Crystal, Symmetry, Functional, Remark, Calculated electronic band gap [eV], observed
Ac2Si2S7, P2_1/c, HSE06 hybrid DFT, -, 3.5, -
TaCu3Po4, P-43m, HSE06 hybrid DFT, -, 1.4, -
Ba3YIn2O4, P-42m, DFT (PBEsol), -, 0.0, -
scheelite-type LuVO4, I41/a, r2SCAN meta-GGA, -, 3.0, LuVO4 (I41/amd): band gap = 3.8 eV (single crystal)
wurtzite AlSb, P63mc, r2SCAN+rVV10, -, 1.4, AlSb (F-43m): band gap = 1.6 eV (300 K)
Na2Mo3Se4, P-1, r2SCANh, -, 1.8, -
ZnCrO4, Cmcm, HSE06 hybrid DFT, -, 3.3, -
Ba3Ca4H12Br2, P-6, r2SCAN meta-GGA, -, 3.6, -
SmCo2Ge2, I4/mmm, r2SCAN meta-GGA, 4f levels left out, 0.0, -
HfSnO4, P21212, G0W0 with spin-orbit coupling, -, 5.3, -
Ag3Cu3P2S8, P1, HSE06 hybrid DFT, -, 2.4, "Ag1.5Cu1.5PS4 (alloy, Pmn21): band gap = 2.37 eV (diffuse reflectance)"
Ba11As4Se5, C2, HSE06 hybrid DFT, -, 1.8, -
Ba3V6O17(O2), P1, G0W0 with spin-orbit coupling, -, 4.8, -
Zn32S31, P-43m, r2SCAN meta-GGA, -, 2.7, -
Sc3Zn3N, Fd-3m, HSE06 hybrid DFT, -, 0.0, -
MnCo2Al4, R-3m, HSE06 hybrid DFT, -, 0.0, -